DFT results

| Compound | Symmetry | System | Functional | Remark | Highest zone-center phonon frequency [cm-1] | experimental value |
|---|---|---|---|---|---|---|
| GaInScN3 | P3m1 | uniaxial ε_[1-100] = +2.25%, ε⊥ = 0 | PBE | without LO-TO splitting | 628 | - |
| Al4AgNi2Ir | P4/mmm | - | PET-OMat-S (machine-learned potential) | without LO-TO splitting | 341 | - |
| ordered NaBr0.75Cl0.25 | Pm-3m | lattice parameters set to Ag4Br3Cl values | PBE | doubtful; without LO-TO splitting | 182 | - |
| CuAu-ordered Ga2AsSb | P-4m2 | - | PBEsol | without LO-TO splitting | 240 | - |
| ZnCaPI | R3m | - | PET-MAD-S 1.6 (machine-learned potential) | without LO-TO splitting | 289 | - |
| ordered Sn0.75Si0.25O2 | C2/m | lattice parameters set to Ge3SiO8 values | PBE | without LO-TO splitting | 936 | - |
| NbWTa2Ge8 | Pmmm | - | PET-OMAD-S (machine-learned potential) | without LO-TO splitting | 242 | - |
| ordered Si0.5Ge0.5 | R-3m | under biaxial strain of +2% in the (0001) plane, other dimensions fixed | SevenNet-l3i5 (machine-learned potential) | without LO-TO splitting | 433 | Si0.5Ge0.5 (diamond-type random alloy, Fd-3m): highest zone-centre phonon 490 cm⁻¹ (film, 300 K, Raman scattering) |
| wurtzite indium(III) antimonide | P63mc | under biaxial strain of +1% in the (10-10) plane | PBE | without LO-TO splitting | 164 | unstrained InSb (zinc blende, F-43m): highest zone-centre phonon 180 cm⁻¹ (Raman spectroscopy) |
| CsGeCl3 (caesium germanium chloride) | R3m | - | PBEsol | without LO-TO splitting | 169 | highest zone-centre phonon 237 cm⁻¹ (powder, unpolarised Raman) |
| Al2Sc2As3N | I4/mmm | - | PBEsol | without LO-TO splitting | 738 | - |
| FeGeSi | Cmmm | - | PET-OMat-S (machine-learned potential) | without LO-TO splitting | 400 | - |
| wurtzite GaN | P63mc | - | r²SCAN | without LO-TO splitting | 697 | highest zone-centre phonon 692 cm⁻¹ (300 K, inelastic x-ray scattering) |
| ordered Sn0.25Ge0.125Si0.625 | Cmm2 | - | PET-OMat-S (machine-learned potential) | without LO-TO splitting | 441 | - |
| PbZn2Se3 | Immm | - | MACE-MPA-0 (machine-learned potential) | without LO-TO splitting | 149 | - |
| 3R-molybdenum(IV) sulfide | R3m | under biaxial strain of +1% in the (0001) plane, other dimensions fixed | PBE+D3(BJ) | without LO-TO splitting | 458 | unstrained MoS2 (P63/mmc): highest zone-centre phonon 470 cm⁻¹ (300 K, infrared reflectivity) |
| SnWS4 | P-6m2 | - | PBE+D3(BJ) | without LO-TO splitting | 403 | - |
| SnSSe | - | 2D form, biaxial in-plane strain ε = +0.8% | PET-MAD-S 1.6 (machine-learned potential) | without LO-TO splitting | 329 | - |
| TiNbCo4 | F-43m | - | PET-OMat-S (machine-learned potential) | without LO-TO splitting | 360 | - |
| ordered In0.5Ga0.5N | P3m1 | under biaxial strain of -1.5% in the (0001) plane | GFN1-xTB (tight binding) | without LO-TO splitting | 474 | - |
| SnO2 | P42/mnm | on the lattice of WO2 | PBE | without LO-TO splitting | 819 | unstrained SnO2 (P42/mnm): highest zone-centre phonon 781 cm⁻¹ (Raman) |
| TaSbSe5 | I4mm | - | MACE-MPA-0 (machine-learned potential) | without LO-TO splitting | 253 | - |
| WSiO4 | Pnc2 | - | PET-MAD-S 1.6 (machine-learned potential) | without LO-TO splitting | 856 | - |
| Sn2ScKO6 | Amm2 | - | MACE-MPA-0 (machine-learned potential) | without LO-TO splitting | 733 | - |
| ZnO (zinc(II) oxide) | P63mc | - | SevenNet-l3i5 (machine-learned potential) | without LO-TO splitting | 528 | - |
| BeHgZn2Te4 | Pm | - | MACE-MPA-0 (machine-learned potential) | without LO-TO splitting | 423 | - |
| NiFe2 | Fm-3m | - | PET-OMat-S (machine-learned potential) | without LO-TO splitting | 259 | - |
| ZrC (zirconium monocarbide) | P63/mmc | at p = 5 GPa | r²SCAN | without LO-TO splitting | 635 | - |
| SbFeNi2O6 | R3 | - | PET-OMat-S (machine-learned potential) | without LO-TO splitting | 634 | - |
| SbTaO4 | Cmmm | - | MACE-MPA-0+D3(BJ) (machine-learned potential) | without LO-TO splitting | 685 | - |
| Al3Sb2As | P3m1 | - | PBE | without LO-TO splitting | 344 | - |
| CuPt2Co5 | P3m1 | - | PET-OMat-S (machine-learned potential) | without LO-TO splitting | 283 | - |